compound; symmetry; system; method; volume [Å³ per atom]; measured
YZrC2; P4/mmm; -; DFT (LDA); 13.7; -
BaPb2Te3; P-3m1; -; DFT-r2SCAN; 37.9; -
Mo2RuAl9; P312; -; AM05; 14.8; -
V3MoRu2; P4/mmm; -; DFT-r2SCAN; 13.7; -
MgLu2GeO6; R3; +2.4% biaxial strain in the (0001) plane; r2SCAN+SOC; 11.4; -
Nb2WZn; P4/mmm; -; r2SCAN+SOC; 16.5; -
ScIrCoAl; F-43m; -; DFT-PBEsol; 13.9; -
Sr2GaSi; Amm2; -; DFT-HSE06; 29.6; -
Ge3S2Se4; P-3m1; -; rVV10; 22.7; -
La2AuCuGe2; P-6m2; -; DFT-PBEsol; 22.3; -
Pb4SnSe2Te3; R3m; -4.5% equibiaxial strain in (0001); HSEsol+SOC; 29.2; -
Ag2InF5; Immm; -; DFT-PBEsol; 14.7; -
WSTe; R3m; at a pressure of 1.5 GPa; DFT (LDA); 19.9; -
YAlO3; Pnma; at a pressure of 9 GPa; DFT-r2SCAN; 9.8; YAlO3 (P63/mmc) at ambient pressure: volume = 12.34 Å³/atom (diffraction)
NiIn2; Fm-3m; +2% equibiaxial strain in (001); WC; 19.8; -
HfW2O8; P-3m1; -; HSE06+D3; 16.6; -
stannite Cu2ZnGeS4; I-42m; +0.8% uniaxial strain parallel to [001]; DFT-HSE06; 18.9; -
CaCu2Sn2; C2/m; -; MACE-MPA-0 (machine-learned potential); 21.8; -
Mg2ZrAu4Ge; P4/mmm; -; DFT (LDA); 17.3; -
RhPdZnAl; P4mm; -1.5% uniaxial strain along [110]; DFT-r2SCAN; 13.5; -
rock-salt TiC; Fm-3m; +1.5% uniaxial strain along [001]; r2SCAN+rVV10; 10.2; unstrained TiC (Fm-3m): volume = 10.13 Å³/atom (diffraction)
ordered Cd0.5Zn0.5O; P-4m2; -; DFT-r2SCAN; 13.9; -
Ag2Al2SSe3; C2; +3.6% uniaxial strain along [100]; PET-OMAD-S (machine-learned potential); 23.3; -
PdAu4Sn; C2/m; -; r2SCAN+SOC; 17.7; -
W2N; Pmmn; -; DFT (LDA); 11.8; -
K2RbScI6; R3; -; DFT-PBEsol; 45.5; -
InGa2As3; Pmm2; -; PET-MAD-S 1.6 (machine-learned potential); 24.6; -
TaAl; P63/mmc; -; DFT-r2SCAN; 17.1; -
TaW2Mo; F-43m; -; DFT (LDA); 15.6; -
TiZr2Mo; Fm-3m; -; OFR2; 18.9; -
Al3PAs2; P3m1; at 1.5 GPa; PET-OMAD-S (machine-learned potential); 21.6; -
RbNaMgO2; C2/c; -1.5% biaxial strain in the (001) plane; DFT-HSE06; 15.7; -